r2SCAN run on Hf2Ir2CoNiAl2 (space group P-4m2) finished: calculated E_g = 0.00 eV
r2SCAN+D4 run on silver aluminum sulfide AgAlS2 (space group No. 33), (100) face, 9.9 Å thick film finished: calculated E_g = 2.28 eV; vs experiment: bulk AgAlS2 (chalcopyrite, I-42d): band gap 3.13 eV
r2SCAN run on Fe8Ga intermetallic (space group No. 139) finished: calculated E_g = 0.00 eV
HSE06 run on Mg2SeTe (space group No. 156), (11-20) face, 13.2 Å thick film finished: calculated E_g = 3.20 eV
r2SCAN run on sodium platinum sulfide Na2PtS2 (space group No. 71), (010) face, 6.6 Å thick film finished: calculated E_g = 1.67 eV
r2SCAN run on Cu3Co2Pt4 intermetallic (space group No. 12) finished: calculated E_g = 0.00 eV
vdW-DF3-opt1 run on Ta3NbMn2 intermetallic, (110) surface slab, film thickness ~9 Å, {110}-oriented with respect to the parent cubic axes finished: calculated E_g = 0.00 eV
HSE06 run on La2NiPtO6 (space group P21/c), (010) surface, 11.3 Å film finished: calculated E_g = 1.34 eV
HSE06 run on cerium yttrium rhodium phosphide Ce3YRh4P4 (space group No. 5) finished: calculated E_g = 0.00 eV
PBEsol run on magnesium cadmium selenide Mg3CdSe4 (space group No. 215) finished: calculated E_g = 1.93 eV
GFN1-xTB (tight binding) run on tantalum molybdenum tungsten selenide TaMo2WSe8 (space group No. 25) finished: calculated E_g = 0.00 eV
HSE06 run on RuAl8 intermetallic, (100) surface slab, approximately 13 Å thick, {110} in cubic notation, with cobalt replacing the outermost aluminum finished: calculated E_g = 0.00 eV
HISS+SOC run on Sb2SeTe2 (space group No. 2) finished: calculated E_g = 0.17 eV; vs experiment: Sb2SeTe2 (alloy, R-3m): band gap 0.38 eV (4.2 K, infrared transmission)
WC run on palladium zinc boride Pd6Zn2B (space group No. 225), (111) face, 13.7 Å thick film finished: calculated E_g = 0.00 eV
rMS-RPBEl run on ZnAl3 intermetallic (space group No. 123) finished: calculated E_g = 0.00 eV
r2SCAN run on Cr2AlC (space group R-3m) finished: calculated E_g = 0.00 eV; vs experiment: Cr2AlC (MAX phase): band gap 0 eV (metallic, no gap)